## β-CuAlO$_2$
rigid-ion Morse (force field) results
remark: doubtful: it relaxed to a cell whose proportions differ from the given one's by over 8%
compression modulus: 197 GPa
experiment: CuAlO2 (R-3m): bulk modulus 200 GPa (high-pressure X-ray diffraction)

## NbW (#221)
MACE-MPA-0 (machine-learned potential) results
compression modulus: 271 GPa

## fcc Co
r2SCAN results
compression modulus: 210 GPa
experiment: bulk modulus 182 GPa (300 K)

## Te (#123)
r²SCAN+D3(BJ) results
compression modulus: 58 GPa
experiment: Te (P3121): bulk modulus 23 GPa (measurement temperature between 1 and 300 K)

## SiSn (#186)
PET-OMAD-S (machine-learned potential) results
compression modulus: 58 GPa

## InGa$_4$AlN$_6$ (#8)
GFN1-xTB (tight binding) results
compression modulus: 94 GPa

## Sc$_3$CoBC$_3$ (#8)
PET-OMat-S (machine-learned potential) results
compression modulus: 164 GPa

## NiBrI (#160)
MACE-MPA-0+D3(BJ) (machine-learned potential) results
compression modulus: 23 GPa

## HfSiC$_2$ (#160)
PET-OMat-S (machine-learned potential) results
remark: doubtful: the cell is unstable against strain in DFT
compression modulus: 159 GPa

## La$_3$TlC (#221)
PBE results
compression modulus: 56 GPa

## ZrSiC2 (P4/mmm)
PBEsol results
compression modulus: 205 GPa

## Ga$_3$P$_2$As (#119), on the lattice of In3P2As
MACE-MPA-0 (machine-learned potential) results
compression modulus: 18 GPa

## HfTiN (Pmn21)
PET-OMat-S (machine-learned potential) results
compression modulus: 189 GPa

## sphalerite-type CdSe
PBEsol results
compression modulus: 52 GPa
experiment: CdSe (wurtzite, P63mc): bulk modulus 53 GPa

## Fe$_3$Co$_8$Pd (#10)
EAM (force field) results
compression modulus: 160 GPa

## CsCl-type ScPt
r2SCAN results
compression modulus: 152 GPa

## GaP (#205)
PBEsol results
compression modulus: 81 GPa
experiment: GaP (F-43m): bulk modulus 88 GPa (293 K)

## Ga$_2$SeS (#187)
PET-MAD-S 1.6+D3(BJ) (machine-learned potential) results
compression modulus: 36 GPa

## In$_4$P$_2$AsSb (#160)
PET-OMat-S (machine-learned potential) results
compression modulus: 47 GPa

## GaAlSbAs (#160)
MACE-MPA-0 (machine-learned potential) results
compression modulus: 56 GPa

## NaLiTe (#129)
r2SCAN results
compression modulus: 25 GPa

## Ag$_2$TaNbO$_6$ (#146)
SevenNet-l3i5 (machine-learned potential) results
compression modulus: 128 GPa

## CoPt$_2$NiAl$_4$ (#38)
PET-OMat-S (machine-learned potential) results
compression modulus: 165 GPa

## ZrCu (Pm-3m)
EAM (force field) results
compression modulus: 110 GPa
experiment: ZrCu (amorphous): bulk modulus 121.5 GPa (ultrasonic velocity)

## Ti$_4$MoAl$_3$ (#8)
EAM (force field) results
remark: doubtful
compression modulus: 85 GPa

## Hf2Zr2CN3 (R-3m)
PET-OMat-S (machine-learned potential) results
compression modulus: 232 GPa

## MoSnTe$_4$ (#156)
rev-vdW-DF2 results
compression modulus: 27 GPa

## CeLaFe$_4$ (#216)
PET-OMat-S (machine-learned potential) results
compression modulus: 73 GPa

## BaSrZr$_2$O$_6$ (#225), on the lattice of BaSrTi2O6
MACE-MPA-0 (machine-learned potential) results
compression modulus: 308 GPa

## Mo$_6$AlIn (#200)
SevenNet-l3i5 (machine-learned potential) results
compression modulus: 253 GPa

## Sr$_4$AlVO$_8$ (#12)
PBE results
compression modulus: 121 GPa

## Al$_2$PAs (#8)
PET-OMat-S+D3(BJ) (machine-learned potential) results
compression modulus: 81 GPa